Computed values

At the DD-RSH-CAM level, beta-silver aluminium oxide ([001]–[010] shear strain: +2.4%) (remark: doubtful: differences from other cells or methods may come from unequal k-meshes, smearings or other settings) shows a calculated Eg^dir of 4.272 eV.
According to LDA, dinitrogen oxide (#62) (4 GPa) has a lowest optical-branch frequency at the BZ center (negative for an imaginary mode) of 56.36 cm-1.
At the PBEsol level, Cu2Ga2SeTe3 (C2) (-1.2% biaxial strain in the (001) plane) shows an average volume per atom of 25 Å³/atom.
According to WC, BaSrLa₄Mg₂O₁₀ (#97) has a calculated Eg^dir of 3.443 eV.
At the PBEsol level, LuAu4Sn (P6/mmm) shows a DOS near EF (about ±0.2 eV) of 0.401 states/eV per atom, a Voigt–Reuss–Hill shear modulus of 14.68 GPa, an E_VRH of 42.19 GPa, a C11 of 163.8 GPa, a C12 of 147.4 GPa and a C13 of 76.33 GPa.
According to AM05, Cd₄HgSe₂Te₃ (#44) has a formation energy of -0.4 eV/atom.
At the rev-vdW-DF2 level, Sr₄PbTe₄Se (#8) shows a calculated band gap of 1.9 eV.
At the r²SCAN+rVV10 level, InSbGeTe₄ (#160) ((0001)-plane biaxial strain: +1%) (remark: without LO-TO splitting) shows an ω_max(Γ) of 169 cm-1.
At the PBEsol level, LaPdIn₂Si (#44) shows a lowest optical-branch frequency at the BZ center (negative for an imaginary mode) of 36.78 cm-1, an electron-phonon mass enhancement parameter λ of 0.283 and a mean free path of electrons at 300 K of 10.62 nm.
Measurements on AlSb (F-43m) find a thermal conductivity of 56 W/(m K) (300 K) and a thermal conductivity of 57 W/(m K) (300 K, handbook value). According to r2SCAN, aluminium antimonide (#136) has a lowest optical-branch frequency at the BZ center (negative for an imaginary mode) of 20.29 cm-1, a directionally averaged lattice thermal conductivity κL at 300 K of 20.04 W m-1 K-1, a κL perpendicular to c at 300 K of 17.32 W m-1 K-1, a c-axis phonon thermal conductivity κph at T = 300 K of 25.48 W m-1 K-1 and an average lattice thermal conductivity of the isotopically pure crystal at 300 K of 20.45 W m-1 K-1.
According to HSE06, CuHg₂AlS₄ (#82) has a calculated band gap of 1.3 eV.
At the optB88-vdW level, CuInSnS₄ (#82) shows an average volume per atom of 24 Å³/atom.
At the HSE06 level, ordered In₀.₇₅Al₀.₂₅N (#160) shows an average volume per atom of 14 Å³/atom.
At the SevenNet-0 (machine-learned potential) level, MgLaScCd (#216) (ε = +2% along [100], all other strain components zero) shows a strain energy Es of 2.228 meV/atom and an applied uniaxial stress (σ > 0 for tension) of 1.308 GPa.
At the r²SCAN+D3(BJ) level, Ga₂AlBAs₄ (#160) shows an electron band mass of 0.11 m_0.
At the r2SCAN level, Ca4As2HBr (R-3m) (remark: without LO-TO splitting) shows an ω_max(Γ) of 693 cm-1.